Simulation summary

[PBEsol] monoclinic Sc₂HfIr₃ in P2/m: DOS near EF (about ±0.4 eV) = 0.417 states/eV per atom
[vdW-DF3-opt1] monoclinic BiSbSeTe₂ in P2/m: energy of mixing ΔE_mix (reference states: Sb₂SeTe₂ and Bi₂SeTe₂, both in space group R3̄m) = 1.889 meV atom⁻¹
[HSE06] rhombohedral InB₄NSb₄ in R3m: average volume per atom = 17.6 Å^3/atom
[HSE06] tetragonal YScGa in P4/nmm: compression modulus = 66 GPa
[HSE06] tetragonal ZnAg in P4/nmm (remark: doubtful: it includes the strain energy of another functional's geometry): formation energy per atom = -0.04 eV/atom; vs observed: ZnAg (Pm-3m): formation enthalpy = -0.068 eV/atom
[LC-ωPBE] Al6NP4As in P3m1: average volume per atom = 18.6 Å^3/atom
[HSE06] orthorhombic Y₂Au₂Al in Cmmm: compression modulus = 80 GPa
[PBEsol] Li3AgAu2At6 in P31m (remark: doubtful: the gap is so narrow that the bands may be inverted): hole effective mass (harmonic mean over directions) = 0.112 m_0